When SbBr$_3$ (antimony tribromide) [#2] (at 4 GPa) is calculated with LDA, the calculated smallest direct gap is 1.854 eV. We ran PBEsol on AlGaB$_2$P$_4$ [#38] (remark: doubtful) and found that its electron effective mass is 0.48 m_e. When tetragonal silicon disulfide (-1.6% biaxial strain in the (110) plane) is calculated with HSE06, the calculated smallest direct gap is 4.260 eV. When half-Heusler titanium cobalt antimonide (-0.75% biaxial strain in the (001) plane) is calculated with AM05, the calculated smallest direct gap is 1.834 eV. When Cu2B2STeSe2 [C2, monoclinic] is calculated with optPBE-vdW, the calculated band gap is 1.19 eV. When cubic boron arsenide [#216] (-1% uniaxial strain along [001]) is calculated with WC, the volume is 13.5 Å³/atom. As measured, unstrained BAs (F-43m) has a volume of 13.63 Å³/atom (diffraction). When LaHBrI [#160] is calculated with LDA, the formation energy is -1.77 eV/atom. We ran PBEsol on ordered W$_{0.4}$Mo$_{0.6}$ [#139] and found that its resistivity at 300 K is 5.7 μΩ cm. We ran HSE06 on Cu$_2$YLaO$_2$Te$_2$ [#99] and found that its calculated smallest direct gap is 2.422 eV, its hole mass (harmonic mean over directions) is 0.416 m_e, its shear modulus (Hill average) is 30.27 GPa, its Young's modulus (Hill average) is 79.92 GPa, its elastic constant C11 is 153.7 GPa and its elastic constant C12 is 42.62 GPa. We ran r2SCAN+rVV10 on LaSi$_2$TaO$_8$ [#82] and found that its formation energy is -3.15 eV/atom. When monoclinic nickel diphosphide is calculated with HSEsol, the calculated band gap is 1.32 eV. When it is measured, the band gap is 0.5 eV (monoclinic, polycrystal, thermal gap extrapolated to 0 K, resistivity vs temperature). We ran r2SCAN on Cs3PS3 [R3m] and found that its formation energy is -1.13 eV/atom. We ran PET-OMat-S (machine-learned potential) on KRhF6 [R-3] (at 20 GPa) and found that its volume is 10.8 Å³/atom. When GaAlSrS$_4$ [#23] is calculated with r2SCAN (remark: doubtful), the hole mass (harmonic mean over directions) is 0.895 m_e. When Nb$_3$B$_2$ [#127] is calculated with r2SCAN, the resistivity at 300 K is 8.9 μΩ cm. In the lab, it shows a resistivity of 45 μΩ cm (300 K). When FeB-type hafnium monosilicide is calculated with HSE06 (remark: doubtful: it includes the strain energy of another functional's geometry), the energy relative to the Cmcm structure is -7.67 meV/atom. We ran LAK on full-Heusler Co$_2$MnSi (+1% biaxial strain in the (001) plane) and found that its magnetic moment is 1.25 μB/atom. As measured, unstrained Co2MnSi (L2_1, Fm-3m) has a saturation moment per atom of 1.24 μB. We ran GFN1-xTB (tight binding) on Mo$_2$W$_2$S$_7$Se [#156] (remark: doubtful: it relaxed to a cell whose proportions differ from the given one's by over 8%) and found that its lowest optical phonon at the zone centre (negative if imaginary) is 13.92 cm⁻¹. When Ga$_3$AlAg$_6$Ca$_2$ [#187] is calculated with PET-OMat-S (machine-learned potential), the elastic constant C44 is 27.06 GPa, the Poisson's ratio (Hill average) is 0.312, the longitudinal speed of sound in a polycrystal is 4.039 km/s, the transverse speed of sound in a polycrystal is 2.110 km/s and the elastic Debye temperature is 257.0 K. When NbFr$_2$SeI$_5$ [#107] is calculated with PET-MAD-S 1.6 (machine-learned potential), the formation energy is -1.30 eV/atom. When NiAgP [#216] is calculated with LDA, the volume is 14.2 Å³/atom. When Y3MoO6 [R-3] is calculated with HSE06, the calculated band gap is 3.02 eV. When HfCdCu$_2$Se$_2$Te$_2$ [#42] is calculated with r2SCAN+D3(BJ), the formation energy is -0.52 eV/atom. We ran mTASK on orthorhombic PtSi [Pnma] and found that its density of states within about 0.2 eV of the Fermi level is 0.210 states/eV per atom.